First-principles data

Crystal, Space group, System, experiment, Theory, ΔEf [eV atom⁻¹]
Ni2O3, Fdd2, -, Ni2O3 (phase not stated): formation enthalpy = -489.5 kJ/mol, r²SCAN+U, -0.8
Lu4FeCo3C4, P-4m2, -, -, PBEsol, -0.3
YCu3Sb3, P4/nmm, -, -, r²SCAN+rVV10, -0.4
Mg3MnScN4, P2/m, -, -, r²SCAN, -1.1
La2Th2Pu, Immm, -, -, r²SCAN+rVV10, 0.0
Si2As2O7, P-3, -, -, r²SCAN+rVV10, -2.2
Sc3NbFe4Co2Be2, Cm, -, -, BEEF-vdW, -0.2
Ba2SnTe3, P-3m1, -, -, r²SCAN, -1.4
NbMnAuSnSi, Pmc21, -, -, r²SCAN, -0.4
MgGaAt5, C2/m, -, -, r²SCAN+rVV10, -0.6
BeMnS2, R3m, -, -, r²SCAN, -1.1
GaP3N6, P1, -, -, r²SCAN+rVV10, -0.6
Fe5AlGeSi3, R3m, -, -, r²SCAN, -0.2
zinc nitride, P63/mmc, -, "Zn3N2 (Ia-3): formation enthalpy = -43.5 kJ/mol (powder, high-temperature oxide melt drop solution calorimetry)", r²SCAN, 0.0
YNi4PSe4, R-3m, -, -, r²SCAN+rVV10, -0.7
Nb2VSe8S, P21/m, -, -, r²SCAN+rVV10, -0.8
SrRu2Si, P21/m, -, -, r²SCAN, -0.4
CsBeVS3, P63/mmc, -, -, r²SCAN, -1.1
Co7H, R-3m, -, -, r²SCAN, 0.0
CaCo3Cu5, P3m1, -, -, r²SCAN, 0.0
gallium monofluoride, P4/nmm, without spin polarization, -, HSE06, -1.6
MgC, P-3m1, -, -, r²SCAN+rVV10, 0.0
Sc4ZrN2, Immm, -, -, r²SCAN, -1.2
HfMnNiZn2Ge4, Amm2, -, -, r²SCAN, -0.3
SrCuTiS3, Cmcm, -, -, r²SCAN, -1.6
indium bismuthide, F-43m, -, -, r²SCAN+rVV10, 0.0
Al2V2O7, P-1, without spin polarization, -, r²SCAN, -2.9
FeZrO4, Pc, -, -, r²SCAN+U, -2.5
Cu6In, P4/nmm, -, -, r²SCAN, 0.0
Ca5Zr3Ge7TeO28, Pm, -, -, r²SCAN, -2.6
Tl2Sn2TaO5, Cmmm, -, -, r²SCAN, -1.6
Co2MnO5(OH), Pmn21, -, -, r²SCAN, -1.4